{"compound": "Mg₂Te₅Zn₃", "space_group": "Imm2", "system": "(100) face, 8.8 Å film", "method": "GGA-PBEsol", "calculated smallest direct gap [eV]": 2.088}
{"compound": "C₂Ge₅Si", "space_group": "R3m", "method": "DFT-LDA", "density of states within about 0.4 eV of the Fermi level [states/eV per atom]": 0.130}
{"compound": "C₂GeSi₃", "space_group": "P3m1", "system": "(112̄0) face, 4.9 Å film", "method": "GGA-PBEsol", "surface energy [J/m2]": 1.1}
{"compound": "silicon-II", "system": "substitutional In impurity, 1 in 48", "method": "GFN1-xTB (tight binding)", "density of states within about 0.4 eV of the Fermi level [states/eV per atom]": 0.498}
{"compound": "AgLi₆Zn", "space_group": "R3̄m", "system": "(101̄0) face, 5.2 Å film", "method": "r²SCAN", "work function [eV]": 3.0}
{"compound": "Hf₅Si₈Ta₃", "space_group": "Pmm2", "method": "GGA-PBE", "density [g/cm³]": 10.03, "mean distance to the nearest neighbour [Å]": 2.647, "lattice constant a [Å]": 3.765, "lattice constant b [Å]": 7.432, "lattice constant c [Å]": 9.825, "mean distance from Hf to its 12 nearest neighbours [Å]": 2.989}
{"compound": "HfSe₄Ti", "space_group": "I4₁/amd", "system": "(110) face, 9.3 Å film", "method": "GGA-PBEsol", "calculated smallest direct gap [eV]": 0.778}
{"compound": "zinc-blende niobium nitride", "system": "(110) face, 8.4 Å film", "method": "DFT-LDA", "work function [eV]": 4.5, "measured": "NbN (phase not stated): work function = 3.92 eV"}
{"compound": "HfZrSnSe6", "space_group": "P3m1", "system": "Bi substituting for Se (site 6 of 6), 1 in 24", "method": "PBE+D3(BJ)", "substitution energy [eV]": 2.6}
{"compound": "CdHgTe2", "space_group": "R3m", "system": "(11-20) surface, 9.2 Å film", "method": "r²SCAN", "electron affinity [eV]": 4.0}
{"compound": "Sr6AlGaN6", "space_group": "P-6", "system": "neutral N vacancy (next to 1 Ga), 28-atom cell, from the pure elements", "method": "GGA-PBE", "formation energy [eV]": 1.3}
{"compound": "Br₃Cl₃Ru₂", "space_group": "Pm", "method": "PBE+D3(BJ)", "remark": "doubtful", "density of states within about 0.4 eV of the Fermi level [states/eV per atom]": 0.576}
{"compound": "zinc-blende SiGe", "space_group": "F-43m", "system": "(110) surface, 7.9 Å film, hydrogen-capped", "method": "WC", "ionization energy [eV]": 4.6}
{"compound": "Mo₃N₂W", "space_group": "Imm2", "system": "(100) face, 4.2 Å film", "method": "GGA-PBEsol", "mean distance to the nearest neighbour [Å]": 2.081, "distance between the film's outermost nuclei [Å]": 2.501, "shortest distance between two atoms [Å]": 2.058}
{"compound": "arsenic trisulfide (As₂S₃)", "space_group": "P1̄", "system": "2D form, 1 layer", "method": "PBE+D3(BJ)", "formation energy [eV/atom]": -0.1}
{"compound": "Ge₇Sn₃", "space_group": "Imm2", "method": "GGA-PBEsol", "density [g/cm³]": 5.491, "mean distance to the nearest neighbour [Å]": 2.519, "lattice constant a [Å]": 4.200, "lattice constant b [Å]": 20.95, "lattice constant c [Å]": 5.943, "mean distance from Sn to its 4 nearest neighbours [Å]": 2.679}
{"compound": "zinc metastannate (ZnSnO₃)", "space_group": "C2/m", "method": "GGA-PBEsol", "formation energy [eV/atom]": -1.6}
{"compound": "G-phase Al₁₂Mn", "system": "(001) face, 7.4 Å film", "method": "WC", "work function [eV]": 4.0}
{"compound": "AlHO₂", "space_group": "Pa3̄", "method": "MACE-MPA-0 (machine-learned potential)", "volume [Å³/atom]": 7, "measured": "AlHO2 (Pnma): volume = 7.38 Å³/atom (diffraction)"}
{"compound": "In₄S₂SeTe", "space_group": "Cm", "method": "vdW-DF-cx", "formation energy [eV/atom]": -0.5}
{"compound": "Co₂IrTa", "space_group": "P4/mmm", "system": "neutral Ir-site vacancy, 32-atom cell", "method": "GGA-PBEsol", "mean outward shift of the defect site's first shell of neighbours [Å]": -0.032, "largest shift of a host atom [Å]": 0.090}
{"compound": "tetragonal tungsten disilicide", "space_group": "I4/mmm", "system": "(001) face, 15.6 Å film", "method": "MACE-MPA-0 (machine-learned potential)", "surface energy [J/m2]": 2.2}
{"compound": "Na6ZnSe2S2", "space_group": "Cmc21", "method": "r²SCAN", "mean electron effective mass [m_e]": 0.27}
{"compound": "CuPt-type AsGa₂Sb", "system": "neutral Ga-site vacancy (next to 3 As and 1 Sb), 28-atom cell, from the pure elements", "method": "SevenNet-0 (machine-learned potential)", "formation energy [eV]": 1.7}